Calculations on calcium ferrite-type CaAl2O4 (Pnma) (at 12 GPa) with r²SCAN yield a maximum first-shell bond length around oxygen of 1.938 Å and a ΔV/V0 of -5.085 %.
Calculations on C5H4N2O3Se2 (P-1) with TASK (remark: doubtful) yield a harmonic mean of the directional hole effective masses of 3.040 m_e.
With rVV10, we obtain for C50H48N6O2 (P-1) a mean atomic volume of 9 Å3/atom. Measurements on it find a volume of 9.68 Å³/atom (100 K, diffraction).
With HSE06+D3, we obtain for CSe2 (R-3c) (at 1 GPa) a computed minimum vertical band gap of 2.976 eV.
With MACE-MPA-0 (machine-learned potential), we obtain for AlNb6Ti (Amm2) a mean atomic volume of 18 Å3/atom.
Calculations on MnAl2 (P4/mmm) with PBEsol+SOC yield an electronic density of states near the Fermi level (within about 0.2 eV) of 0.546 states/eV per atom, a maximum local spin moment of 1.399 Bohr magnetons and a maximum absolute m_orb over all atomic sites of 0.023 Bohr magnetons.
Calculations on double perovskite IrZnLa2O6 (at 7.5 GPa) with optB88-vdW yield a magnetic moment per atom of 0.1 μB/atom.
Calculations on CuCoNb2 (I4/mmm) (+1.5% uniaxial strain along [110]) with HSE06 yield a computed energy gap of 0.0 eV.
Calculations on NiAl3Co4 (Immm) with EAM (force field) yield a minimum optical phonon frequency ω_min at the Γ point (imaginary modes negative) of 32.48 cm-1.
With r2SCAN+D3(BJ), we obtain for TeO2 (C2/c) an electron band mass of 0.50 m_e.
Calculations on Pd2TiZrSi2 (P-4m2) (P-4m2 order with 33% unlike pairs) with PET-OMat-S (machine-learned potential) yield a mean atomic volume of 19 Å3/atom.
Calculations on ZnIr2Ge (Fm-3m) with LDA yield a bulk modulus of 270 GPa.